DFT results

We ran GLLB-SC on the (11-20) facet of MgZnSe₂ (R3m, #160) (thickness t = 10.2 Å) and found that its calculated smallest direct gap is 3.893 eV.
When Ga2AlP3 (Imm2) is calculated with HSE06@PBE, the calculated smallest direct gap is 2.689 eV.
We ran LDA on a 2D sheet of BP (P6₃/mmc, #194) (2-layer slab) and found that its calculated smallest direct gap is 0.293 eV. In the lab, BP (F-43m) shows a smallest direct gap of 4.25 eV (film, photo- and electroreflectance).
When a 2D sheet of Bi₂SSeTe (R3m, #160) (3-layer slab) is calculated with PBE+D3(BJ), the calculated smallest direct gap is 0.528 eV.